First-principles data

hybrid DFT (HSE06) gives YBi2O3Cl3 (P21/m) a calculated Eg of 4.40 eV.
DFT (r2SCAN) predicts that SrMgSi (Pnma) has a calculated Eg of 0.24 eV.
DD-r²SCANH with spin-orbit coupling predicts that TlBa2I5 (I4/mcm) has a calculated Eg of 3.80 eV.
hybrid DFT (HSE06) gives RbNaTa2O6 (Amm2) a calculated Eg of 3.75 eV.
DFT (r2SCAN) gives YReC2 (P63/mmc) a calculated Eg of 0.00 eV.
hybrid DFT (HSE06) gives CaTi(BO3)2 (R-3) a calculated Eg of 4.91 eV.
hybrid DFT (HSE06) predicts that Pb4MgIn2O8 (P-1) has a calculated Eg of 1.77 eV.
hybrid DFT (HSE06) gives KLi2Sb (Fm-3m) a calculated Eg of 2.03 eV.
hybrid DFT (HSE06) gives AlO(NO3) (P21/m) a calculated Eg of 5.11 eV.
hybrid DFT (HSE06) predicts that LiScBr4 (P2/c) has a calculated Eg of 4.08 eV.
r²SCAN+U gives Ni3MnO4 (Pmmm) a calculated Eg of 2.04 eV.
hybrid DFT (HSE06) predicts that ZrSnO4 (P2/c) has a calculated Eg of 5.30 eV.
hybrid DFT (HSE06) gives K2HfS2F2 (Pbam) a calculated Eg of 2.85 eV.
DD-r²SCANH with spin-orbit coupling predicts that KCuS (P63/mmc) has a calculated Eg of 2.12 eV.
hybrid DFT (HSE06) predicts that RbIn(SeO3)2 (P-3m1) has a calculated Eg of 4.80 eV.
hybrid DFT (HSE06) gives CaMg5Sb4 (P-3m1) a calculated Eg of 0.83 eV.
G0W0 with spin-orbit coupling predicts that Mg2P2Se6 (R-3) has a calculated Eg of 3.60 eV.
hybrid DFT (HSE06) gives RbGaH4 (F-43m) a calculated Eg of 5.90 eV.
DD-r²SCANH with spin-orbit coupling gives rhombohedral lanthanum gallate (R-3c) a calculated Eg of 6.42 eV. As measured, LaGaO3 (Pnma) has a band gap of 4.4 eV.
DFT (r2SCAN) predicts that YZr2N3 (I4/mmm) has a calculated Eg of 0.00 eV.
hybrid DFT (HSE06) gives Ca2Ti3O8 (P2/m) a calculated Eg of 4.24 eV.
hybrid DFT (HSE06) gives Rb2AgScCl6 (Fm-3m) a calculated Eg of 4.82 eV.
hybrid DFT (HSE06) gives Li3Ca2Cl7 (P-1) a calculated Eg of 7.13 eV.
hybrid DFT (HSE06) predicts that CuC6N4H8 (Fdd2) has a calculated Eg of 4.20 eV.
DFT (r2SCAN) predicts that ordered Ba0.5Ca0.5Nb2O4 (P-1) has a calculated Eg of 1.06 eV.
an optimally tuned hybrid with spin-orbit coupling gives Be2BrF3 (P21) a calculated Eg of 9.23 eV.
DFT (r2SCAN) predicts that rubidium fluorosulfite (P21/m) has a calculated Eg of 4.63 eV.
hybrid DFT (HSE06) predicts that AgBrCl (I4/mmm) has a calculated Eg of 1.93 eV.
hybrid DFT (HSE06) gives Be7NbO9F (P2) a calculated Eg of 3.36 eV.
DFT (r2SCAN) gives Li2Mg2S3 (Imm2) a calculated Eg of 4.16 eV.
r²SCAN+rVV10 predicts that Ag2IrI6 (R-3) has a calculated Eg of 0.00 eV.
hybrid DFT (HSE06) gives Hg2TaOF5 (P1) a calculated Eg of 4.22 eV.